ZrGeTe<sub>4</sub> (No. 36) (geometry from r2SCAN plus rVV10 nonlocal correlation) was studied in HSE06, where its theoretical energy band gap equals 0.75 eV. In the lab, it shows an optical gap of 0.5 eV (roughly, an indirect gap, at room temperature, from a Tauc plot, on bulk flakes). EuCd2P2 (P-3m1) was studied in r²SCAN0, where its mean atomic volume equals 23.4 Å^3/atom. YAB (YAl<sub>3</sub>(BO<sub>3</sub>)<sub>4</sub>) (No. 155) was studied in PBE+D3, where its mean atomic volume equals 9.1 Å^3/atom. When it is measured, the volume is 9.02 Å³/atom (diffraction). cubic perovskite CsCaCl<sub>3</sub> was studied in RPBE, where its mean atomic volume equals 35.1 Å^3/atom. Within revPBE+D3, LiYbW2O8 (P2/c) is found to have a formation energy per atom of -2.33 eV atom⁻¹. Within vdW-DF2, CTGS (Ca<sub>3</sub>Ga<sub>3</sub>TaSi<sub>2</sub>O<sub>14</sub>) is found to have an elastic stiffness c33 of 196 GPa, an elastic stiffness c44 of 14.7 GPa and an elastic stiffness c66 of 37.4 GPa. In experiments on it, the C33 is 225.1 GPa (impedance and pulse-echo), the C44 is 41.7 GPa (296 K, at constant electric field) and the C66 is 44.2 GPa (langasite type, single crystal, 298 K, resonance-antiresonance). Within BLYP, chalcopyrite ZnSiP2 (I-42d) (remark: of the electrons alone, at long wavelengths) is found to have a refractive index n of 3.24 and a birefringence of 0.0221. Experiment gives it a refractive index of 3.06 (at 900 nm, in the basal plane, 300 K) and a size of the birefringence of 0.007 (at 2066 nm, 300 K). CuB2O4 (I-42d) was studied in PBEsol, where its mean atomic volume equals 8.8 Å^3/atom. Measurements on it find a volume of 8.90 Å³/atom (diffraction).